Compound	Symmetry	System	measured	Method	Remark	Calculated band gap [eV]
MgNiO2	No. 47	[001] axis strained uniaxially by -4.5%	-	AM05	-	0.46
TiNiSi4	R-3m	-	-	HSE06	-	0.00
Sn2Pb2S2TeSe	Pm	+2.4% uniaxial strain along [100], other dimensions held	-	GW (G0W0@PBEsol)	-	1.01
3R-S2W	No. 160	[11-20] axis strained uniaxially by +1.2%	unstrained S2W (3R, R3m): optical gap 2.07 eV	DSH	-	1.59
Cl6Rb2Sn	No. 164	-	Cl6Rb2Sn (Fm-3m): optical gap 4.42 eV (powder, diffuse reflectance)	CAM-B3LYP	-	6.76
O4SeSr	No. 88	under biaxial strain of -0.75% in the (001) plane	-	B1WC	-	5.53
CdF6Rh	No. 148	constrained to the HgRhF6 lattice	-	HSE06	-	2.21
Cu2Ru	No. 139	-	-	rSCAN	-	0.00
CaClNSr	No. 186	-	-	LDA	-	2.11
NbW3Se7Te	P3m1	-	-	HSE06+D3(BJ)	-	0.00
HfO2	No. 205	-	HfO2 (phase not stated): band gap 5.6 eV (approximate, gate dielectric)	r²SCAN	-	4.41
O8Pb3Si	No. 148	-	-	LAK	doubtful: the gap is so narrow that the bands may be crossed or inverted	0.14
CdMgS4Zn2	No. 121	[110] axis strained uniaxially by -1.5%	-	HSE06	-	3.19
O2Sn	No. 61	under biaxial strain of +1% in the (001) plane	unstrained O2Sn (tetragonal, P42/mnm): band gap 3.6 eV	r2SCAN+rVV10	-	1.49
Mg2O4Sn	No. 36	-	-	r2SCAN+D3(BJ)	-	3.36
CsLa2O4Rb	No. 187	under biaxial strain of +1.5% in the (0001) plane	-	revM11	-	9.61